Calculations on CoIr (R-3m) (-2.4% biaxial strain in the (0001) plane) with SCAN yield a total magnetic moment per atom of 0.00 μB per atom.

With PBE+U, we obtain for HgCoF4 (Pbcn) a total magnetic moment per atom of 0.00 μB per atom.

With PBE, we obtain for MnCu$_7$As$_4$ (P-42m) (at 1 GPa) a total magnetic moment per atom of 0.21 μB per atom.

Calculations on FeNaCs$_2$F$_6$ (Fm-3m) with WC yield a total magnetic moment per atom of 0.50 μB per atom.

With PBEsol, we obtain for a sheet of VHfS2Se2 (+2% uniaxial strain along a shortest lattice vector, other dimensions held) a total magnetic moment per atom of 0.18 μB per atom.

Calculations on half-Heusler ErNiSb (F-43m) (-1.5% biaxial strain in the (001) plane) with PBEsol yield a total magnetic moment per atom of 0.95 μB per atom.

With PBEsol, we obtain for Ni$_7$Co$_2$Fe$_2$Mn (Pmmm) a total magnetic moment per atom of 1.36 μB per atom.

Calculations on Zr$_2$MoSe$_6$ (C2/m) with LDA (remark: not the ground state) yield a total magnetic moment per atom of 0.00 μB per atom.

Calculations on ilmenite-type MnGeO$_3$ (+1.6% biaxial strain in the (0001) plane) with PBEsol yield a total magnetic moment per atom of 0.00 μB per atom.

Calculations on V$_3$TiO$_8$ (P2/m) (+0.5% biaxial strain in the (001) plane) with rSCAN yield a total magnetic moment per atom of 0.25 μB per atom.

Calculations on CaCu5-type Ni$_5$La with PBE yield a total magnetic moment per atom of 0.24 μB per atom.

Calculations on VLi$_2$F$_5$ (C2/c) with r2SCAN yield a total magnetic moment per atom of 0.25 μB per atom.

With HSE03, we obtain for V$_2$YLaO$_6$ (P4/mmm) (remark: not the ground state; doubtful) a total magnetic moment per atom of 0.40 μB per atom.

Calculations on Ir$_3$Eu$_3$Sb$_4$ (I-43d) with PBE+U yield a total magnetic moment per atom of 2.13 μB per atom.

Calculations on NiMnP (P-62m) (-3.6% biaxial strain in the (0001) plane) with PBE yield a total magnetic moment per atom of 0.61 μB per atom.

With PBE, we obtain for ZrCrO2 (P-6) a total magnetic moment per atom of 0.58 μB per atom.

With PBE, we obtain for NiFeO$_3$ (R-3) (-1% biaxial strain in the (10-10) plane) a total magnetic moment per atom of 0.00 μB per atom.

Calculations on NiCo$_2$Fe$_3$ (Cmmm) (+1.5% uniaxial strain along [100]) with PBEsol yield a total magnetic moment per atom of 2.02 μB per atom.

Calculations on MnSr$_2$O$_3$Cl (P4/nmm) (spins ferromagnetic) with rSCAN yield a total magnetic moment per atom of 0.57 μB per atom.

Calculations on Zn3Mn4O6F6 (I-43m) with PBE+U yield a total magnetic moment per atom of 0.84 μB per atom.

With PBEsol+U, we obtain for K2NiF4 (I4/mmm) a total magnetic moment per atom of 0.29 μB per atom.

Calculations on L10 NiFe (P4/mmm) (+1.5% uniaxial strain along [100], other dimensions held) with LDA (VWN) yield a total magnetic moment per atom of 1.55 μB per atom. As measured, unstrained Fe0.5Ni0.5 (alloy, Fm-3m) has a saturation moment per atom of 1.69 μB (experimental value quoted from Swartzendruber et al.).

Calculations on CrPF (P-6m2) (on the lattice of WPF) with PBE+U yield a total magnetic moment per atom of 1.19 μB per atom.

With r2SCAN, we obtain for RbK2CrF7 (P4/mbm) a total magnetic moment per atom of 0.18 μB per atom.

Calculations on austenite (Fe) with LDA (VWN) (remark: not the ground state) yield a total magnetic moment per atom of 0.00 μB per atom. Experiment gives Fe (fcc, Fm-3m) a saturation moment per atom of 2.5 μB (film, metastable fcc, epitaxial, high-spin, lattice constant 3.65 A).

Calculations on MnPt2CoB2 (Cm) (+2.4% biaxial strain in the (001) plane) with PBEsol yield a total magnetic moment per atom of 0.68 μB per atom.

Calculations on ZnNi2O4 (Fd-3m) with AM05 yield a total magnetic moment per atom of 0.28 μB per atom.

Calculations on Pb$_2$MnHfSi$_2$ (C2/m) (on the lattice of NbMnPb2Si2) with optB88-vdW yield a total magnetic moment per atom of 0.52 μB per atom.

Calculations on CuCo (P-6m2) with r²SCAN+rVV10 yield a total magnetic moment per atom of 0.89 μB per atom.

Calculations on LiFeO2 (R-3m) with PBE yield a total magnetic moment per atom of 0.25 μB per atom.

Calculations on SnVSe$_4$ (P3m1) (-3% biaxial strain in the (0001) plane) with r²SCAN+rVV10 yield a total magnetic moment per atom of 0.18 μB per atom.

With PBE, we obtain for MnCdSeTe (R3m) (spins alternating (10-10) planes) a total magnetic moment per atom of 0.00 μB per atom.